rhombohedral Fe₂Pt₃ [R3̄m] (biaxially strained by -1% in the (0001) plane) was studied in EAM (force field), where its volume equals 13 Å³/atom.
FeB-type TiSi [Pnma] was studied in PET-OMat-S (machine-learned potential), where its volume equals 15 Å³/atom.
pyrophanite (MnTiO₃) (biaxially strained by -4.5% in the (0001) plane) was studied in PBEsol, where its volume equals 10 Å³/atom. As measured, unstrained MnTiO3 (R-3) has a volume of 10.89 Å³/atom (diffraction).
Within SevenNet-0+D3(BJ) (machine-learned potential), Al4SnSiO10 [Amm2] is found to have a volume of 10 Å³/atom.
Within MACE-MPA-0 (machine-learned potential), Ge6SiO8 [P63mc] is found to have a volume of 16 Å³/atom.
Within PET-OMat-S (machine-learned potential), orthorhombic Mn₂NiZnAl₄ [Pmmm] is found to have a volume of 13 Å³/atom.
Within MACE-MPA-0 (machine-learned potential), rhombohedral MgMnSSe [R3m] (remark: not the ground state) is found to have a volume of 19 Å³/atom.
tetragonal Hg₃ZnTe₄ [P4̄m2] was studied in r2SCAN, where its volume equals 34 Å³/atom.
tetragonal LaIrGe [I4₁md] (uniaxially strained by -0.8% along [001]) was studied in PET-OMat-S (machine-learned potential), where its volume equals 23 Å³/atom.
Within PBEsol, WMoN2 [Amm2] is found to have a volume of 10 Å³/atom.
orthorhombic HfSiO₄ [Cmmm] was studied in revTPSS, where its volume equals 10 Å³/atom. When HfSiO4 (I41/amd) is measured, the volume is 10.73 Å³/atom (diffraction).
orthorhombic Y₂Sc₅InN₈ [C222] was studied in r2SCAN, where its volume equals 12 Å³/atom.
trigonal CoAg₂Al [P3m1] (uniaxially strained by +1.5% along [112̄0]) was studied in EAM (force field), where its volume equals 16 Å³/atom.
Within MACE-MPA-0 (machine-learned potential), tetragonal CoNi₆Cu [P4/mmm] (uniaxially strained by +0.8% along [001]) is found to have a volume of 11 Å³/atom.
Ga3PAs2 [P63mc] (-0.8% biaxial strain in the (10-10) plane) was studied in GFN1-xTB (tight binding), where its volume equals 23 Å³/atom.
Within GFN1-xTB (tight binding), GaAlP2 [R3m] is found to have a volume of 22 Å³/atom.
L12 ScIn₃ (biaxially strained by +1% in the (001) plane) was studied in PBEsol, where its volume equals 22 Å³/atom. As measured, unstrained ScIn3 (Pm-3m) has a volume of 22.18 Å³/atom (diffraction).
LiBaGaF6 [P-31c] (+1% uniaxial strain along [0001]) was studied in SevenNet-0+D3(BJ) (machine-learned potential), where its volume equals 15 Å³/atom.
RbAlO2 [Fd-3m] was studied in PBE, where its volume equals 17 Å³/atom. Experimentally, it has a volume of 15.47 Å³/atom (diffraction).
cinnabar HgTe was studied in PBEsol (remark: doubtful), where its volume equals 30 Å³/atom. Experiment gives HgTe (F-43m) a volume of 33.85 Å³/atom (diffraction).
Föppl-structure LiO (biaxially strained by -0.75% in the (0001) plane) was studied in PBEsol, where its volume equals 8 Å³/atom. As measured, unstrained LiO (P63/mmc) has a volume of 8.47 Å³/atom (diffraction).
Within PBE, VIrSn [P21/c] is found to have a volume of 17 Å³/atom.
Sn5Ge4Si [Cm] (+1% uniaxial strain along [010]) was studied in r2SCAN, where its volume equals 28 Å³/atom.
Within PBE, monoclinic Pb₃Se₂Te [C2/c] is found to have a volume of 32 Å³/atom.